Calculated properties

compound	symmetry	system	method	result	lab value
monoclinic Be₂Zn₃SSe₄	Cm, no. 8	neutral S self-interstitial, 30-atom cell	DD-r2SCANH	calculated largest eigenvalue gap in the neighborhood of the Fermi level 3.844 eV; calculated energy gap between occupied and unoccupied states 3.844 eV	-
cubic CuAlGe	F4̄3m, no. 216	(110) surface, 4.1 Å film	DFT (r2SCAN)	mean nearest-neighbor separation 2.455 Å; vertical distance between the film's topmost and bottommost nuclei 2.161 Å; shortest interatomic distance d_min 2.429 Å	-
Ba3RuN3	P63/m	(0001) surface, 10.9 Å film	DFT (r2SCAN)	valence band maximum below the vacuum level 2.29 eV	-
tetragonal Ba₂IrO₄	I4/mmm, no. 139	(001) surface, 19.8 Å film	DFT (r2SCAN)	calculated band gap 0.00 eV	Ba2IrO4 (I4/mmm): band gap 0.11 eV (film, 295 K, optical absorption edge)
rhombohedral W₆Ni₇	R3̄m, no. 166	-	SevenNet-0 (machine-learned potential)	volume per atom 13.0 A^3/atom	-
hexagonal TaMoRh₃Co₃	P6̄m2, no. 187	neutral Rh-on-Co antisite, 24-atom cell	PBEsol+DMFT	max. long-lived d moment (PM state) 0.366 Bohr magnetons; max. instantaneous d moment 1.787 Bohr magnetons	-
rhombohedral In₅Bi	R32, no. 155	(101̄0) surface, 6.6 Å film	DFT (r2SCAN)	mean nearest-neighbor separation 3.049 Å; vertical distance between the film's topmost and bottommost nuclei 5.421 Å; shortest interatomic distance d_min 2.952 Å	-
Ti₂Pd	-	slab model of the (101) surface, about 12 Å thick	hybrid DFT (HSE06)	calculated band gap 0.00 eV	-